We ran HSE06@PBE on ordered InSe$_{0.5}$S$_{0.5}$ [P3m1] and found that its computed energy band gap is 1.16 eV.
We ran revPBE on sodium bromide [P6$_{3}$/mmc] (started as P-62m) and found that its computed energy band gap is 3.70 eV. In the lab, NaBr (Fm-3m) shows a band gap of 7.1 eV.
When 14H-silicon carbide is calculated with GFN1-xTB (tight binding), the computed energy band gap is 2.19 eV. Experiment gives SiC (4H, P63mc) a band gap of 3.25 eV (300 K).
We ran DFT (LDA) on ilmenite-type LiNbO3 [R-3] and found that its computed energy band gap is 3.92 eV. As measured, LiNbO3 (trigonal, R3c) has a band gap of 4.2 eV (single crystal).
When GaAl4As5 [R3m] is calculated with DFT-PBEsol, the computed energy band gap is 1.22 eV.
When LaPbAlTiO$_{6}$ [F$\bar{4}$3m] (+1% uniaxial strain along [001]) is calculated with DFT-PBEsol, the computed energy band gap is 2.49 eV.
We ran RPBE on LaCuAl$_{3}$ [I4mm] and found that its computed energy band gap is 0.00 eV.
We ran rSCAN on ordered CoGe$_{0.25}$Si$_{0.75}$ [R3] and found that its computed energy band gap is 0.00 eV.
We ran DFT (r2SCAN) on ordered CdSe$_{0.5}$Te$_{0.5}$ [P3m1] and found that its computed energy band gap is 0.67 eV.
We ran B3PW91 on AlB3N4 [Pmm2] (at 4.5 GPa) and found that its computed energy band gap is 4.04 eV.
We ran DFT (r2SCAN) on tungsten mononitride [C2/m] and found that its computed energy band gap is 0.00 eV.
When C2Si [P3m1] (-1.2% biaxial strain in the (0001) plane) is calculated with GW (G₀W₀@PBE), the computed energy band gap is 2.06 eV.
We ran DFT-PBEsol on Nb5ZrN6 [P-3m1] (on the lattice of Hf5ZrN6) and found that its computed energy band gap is 0.00 eV.
We ran DFT-PBEsol on ordered Si$_{0.5}$Ge$_{0.5}$ [Cm] (+1.5% uniaxial strain along [100]) and found that its computed energy band gap is 0.18 eV. In the lab, Si0.5Ge0.5 (alloy, amorphous) shows an optical gap of 1.43 eV (film, hydrogenated a-Si,Ge:H, about 50 at.% Ge, magnetron sputtered, Tauc plot).
When InGa$_{5}$P$_{3}$As$_{3}$ [Pm] is calculated with DFT-PBE, the computed energy band gap is 0.66 eV.
We ran MS2 on Na6Se2O8FCl [Fm-3m] (on the lattice of Na6S2O8FCl) and found that its computed energy band gap is 4.64 eV.